C6H4CdN2O4S3 (P212121): calculated and measured properties

### Volume
| source | value | notes |
|---|---|---|
| r2SCAN+rVV10 | 12.07 Å³/atom | calculated |
| experiment | 12.52 Å³/atom | 293 K, diffraction |